First-principles data

ZrSi2O6 in C222, at 1.5 GPa by HSE06@PBE → calculated bandgap 6.82 eV
Mg2Tl3As3 in P4mm by MACE-MPA-0 (machine-learned potential) (remark: doubtful: it relaxed to a cell whose proportions differ from the given one's by over 8%; without LO-TO splitting) → highest optical phonon frequency at Γ 208 cm-1
NbNiSi in P4/nmm by GGA-PBE → volume 15.5 Å³ per atom
Sr2HfTiO6 in I4/m, +2.4% biaxial strain in the (110) plane by GGA-PBEsol → c 8.235 Å, ρ 6.328 g/cm^3, average nearest-neighbor distance 2.117 Å, shortest center-to-vertex distance in the Hf coordination polyhedron 2.045 Å, longest Hf bond length in the first coordination shell 2.098 Å, lattice strain perpendicular to the (110) planes -1.271 %
LiCu7O4 (lithium copper oxide) in C2/m, #12 by PBE+D3(BJ) (remark: doubtful) → direction-averaged hole mass mh (harmonic mean) 0.415 m0
Ag2Cu3NiSn2 intermetallic in Pm, #6, +1% [001] uniaxial strain by GGA-PBEsol → D(E) averaged from about 0.2 eV below to about 0.2 eV above EF 0.353 states/eV per atom, E_strain 0.509 meV atom⁻¹, uniaxial stress (+ tensile, − compressive) 1.064 GPa
Cr4GaAlC2 (chromium gallium aluminum carbide) in P-6m2, #187, under biaxial strain of +0.5% in the (0001) plane by PET-MAD-S 1.6 (machine-learned potential) → volume 11.0 Å³ per atom
Pt2NCl in P-4m2 by optB88-vdW → lowest zone-center optical phonon frequency (negative if imaginary) 99.72 cm-1
WTa3Si4 (tungsten tantalum silicide) in Pmm2, #25 by PET-MAD-S 1.6 (machine-learned potential) (remark: doubtful: it relaxed to a cell whose proportions differ from the given one's by over 8%) → formation energy per atom -0.20 eV/atom
beta-Si3N4, -1% [1-100] uniaxial strain by GFN1-xTB (tight binding) → volume 11.3 Å³ per atom [lab value: unstrained Si3N4 (P63/m): volume 10.40 Å³/atom (295 K, diffraction)]
CdZnSi (cadmium zinc silicide) in P-6m2, #187, under 8 GPa by PET-MAD-S 1.6 (machine-learned potential) → volume 16.8 Å³ per atom
TiSnS4 (titanium tin sulfide) in P3m1, #156, under 0.5 GPa by PBE+rVV10L → average electron effective mass 0.72 m0